First-principles data

Ge2Si (P3m1), neutral Si vacancy (site 2 of 2), 24-atom cell, Ge-rich; r2SCAN; E_f: 2.6 eV
AlGaNAs (R3m); PBEsol; formation enthalpy: -0.3 eV per atom
NiSb2O4 (P42/mbc); PBEsol (remark: not the ground state); a-axis length: 8.258 Å; length of lattice vector c: 5.987 Å; vs experiment: a = 8.372, c = 5.908 Å (diffraction)
B11 ZrAg (P4/nmm); PBEsol; volume: 19 A^3/atom; vs experiment: volume = 19.85 Å³/atom (diffraction)
LaSO (Cmce); PBE0@PBE; calculated band gap Eg: 3.3 eV; vs experiment: band gap = 2.56 eV (powder, diffuse reflectance)
Ga2PSb (R3m), (11-20) surface, 4.1 Å film; vdW-DF (remark: doubtful: it includes the strain energy of another functional's geometry); surface energy γ: 0.4 J/m2
Mo3WS8 (Pmm2), neutral S vacancy (site 1 of 4), 24-atom supercell, elemental reference states; vdW-DF-cx (remark: doubtful: it includes the strain energy of another functional's geometry); E_f: 3.7 eV
Ni2CoMn (Pmmm), (110) surface plane, 7.9 Å thick film; LDA (remark: not the ground state); spin polarisation near the Fermi level: -11.73 %
AlCo (R-3m), (10-10) surface plane, 4.6 Å thick film; PBE; electron work function: 4.0 eV
IrNbTa2 (Fm-3m), Pd incorporated on the Ir sublattice, with 25% palladium; WC; electronic density of states near the Fermi level (within about 0.4 eV): 0.664 states/eV per atom
AlInCu2O4 (P-3m1); MACE-MPA-0 (machine-learned potential) (remark: without LO-TO splitting); top zone-centre optical mode: 711 cm⁻¹
TeO2 (P43212), (101) surface plane, 8.1 Å thick film; r2SCAN+D4; electron affinity (EA): 3.6 eV
Ni2PtCo3Fe2 (Pmmm), Mn incorporated on the Fe sublattice (next to 4 Co, 4 Ni and 4 Pt), with 25% manganese; AM05; electronic density of states near the Fermi level (within about 0.4 eV): 1.008 states/eV per atom; spin polarisation near the Fermi level: -31.30 %; net spin magnetization integrated over the cell: 23.85 μ_B; largest atomic spin magnetic moment: 3.093 μ_B
Ni4CoGd (Cmmm); r2SCAN; electronic density of states near the Fermi level (within about 0.4 eV): 0.805 states/eV per atom; spin polarisation near the Fermi level: -56.08 %; largest atomic spin magnetic moment: 6.713 μ_B
NiPtSi (F-43m), (110) surface plane, 9.7 Å thick film; LDA; electronic density of states near the Fermi level (within about 0.2 eV): 0.426 states/eV per atom
Bi2O2Se (I4/mmm), (101) surface plane, 7.5 Å thick film; PBE; electron affinity (EA): 3.0 eV
PtPd5Si3 (Amm2), neutral Si-on-Pt antisite, 36-atom cell; PBE; electronic density of states near the Fermi level (within about 0.4 eV): 0.232 states/eV per atom
PbBr2, Sb incorporated on the Pb sublattice in a sheet, with 11.1% antimony; HSE06 (remark: doubtful); net spin magnetization integrated over the cell: 1 μ_B
α-PbF2, (001) surface plane, 15.3 Å thick film; r2SCAN+rVV10; ionization energy: 6.6 eV
CoCu (P-6m2), (11-20) surface, 7.5 Å film; PBE; electronic density of states near the Fermi level (within about 0.2 eV): 1.072 states/eV per atom; spin polarisation near the Fermi level: -67.13 %; largest atomic spin magnetic moment: 1.872 μ_B
NiPdCoFe3 (Amm2), (010) surface plane, 3.6 Å thick film; r2SCAN+rVV10 (remark: doubtful: it includes the strain energy of another functional's geometry); surface energy γ: 2.4 J/m2
NbZrHfGeO8 (Pm); PBEsol; density ρ: 6.944 g/cm³; mean distance to the closest neighbouring atom: 1.981 Å; a-axis length: 5.358 Å; unit-cell edge length b: 3.465 Å; length of lattice vector c: 7.399 Å; angle between the a and c axes of the conventional cell: 101.4 °
SnMg2Ge5O8 (Pm); PBEsol (remark: doubtful); harmonic mean of the directional hole effective masses: 1.166 m0
W2TaCN2 (Amm2), (010) surface plane, 4.4 Å thick film; MACE-MPA-0 (machine-learned potential); surface energy γ: 2.2 J/m2